{"formula": "trigonal HfZr2N3", "sg": "P-3m1", "xc": "DFT (LDA)", "formation energy [eV atom⁻¹]": -2.2}
{"formula": "hexagonal RuWCN", "sg": "P-6m2", "xc": "LAK", "remark": "doubtful: it includes the strain energy of another functional's geometry", "formation energy [eV atom⁻¹]": 0.4}
{"formula": "monoclinic SnZnO2", "sg": "C2/m", "xc": "DFT (LDA)", "remark": "doubtful: it includes the strain energy of another functional's geometry", "formation energy [eV atom⁻¹]": -1.3}
{"formula": "triclinic Ge2BiSbTe5", "sg": "P1", "case": "P1 ordering, 67% unlike pairs", "xc": "LAK", "remark": "doubtful: it includes the strain energy of another functional's geometry", "formation energy [eV atom⁻¹]": 0.0}
{"formula": "hexagonal ZrHfInC", "sg": "P-6m2", "xc": "DFT-PBEsol", "formation energy [eV atom⁻¹]": -0.8}
{"formula": "monoclinic Mg2SO4", "sg": "P2/c", "xc": "DFT-PBE", "formation energy [eV atom⁻¹]": -1.5}
{"formula": "rhombohedral BiAl3O6", "sg": "R3", "xc": "BLYP", "formation energy [eV atom⁻¹]": -2.5}
{"formula": "cubic Mg15La6Mn8C", "sg": "Fm-3m", "xc": "DFT-PBE", "formation energy [eV atom⁻¹]": 0.2}
{"formula": "RhO2", "sg": "Fm-3m", "xc": "BLYP", "formation energy [eV atom⁻¹]": -0.6, "measured": "RhO2 (P42/mnm): formation enthalpy = -245 kJ/mol, or -0.846 eV per atom (extrapolated from measurements at 850 to 1,050 K, at 298 K, from a solid-state electrochemical cell's emf)"}
{"formula": "monoclinic TaMoRu3Co3", "sg": "Pm", "xc": "DFT-PBE", "formation energy [eV atom⁻¹]": -0.1}
{"formula": "monoclinic InGa3AlNAs4", "sg": "Cm", "xc": "MACE-MPA-0 (machine-learned potential)", "formation energy [eV atom⁻¹]": -0.3}
{"formula": "trigonal ordered Ga0.5Al0.5As", "sg": "P3m1", "xc": "AM05", "formation energy [eV atom⁻¹]": -0.4}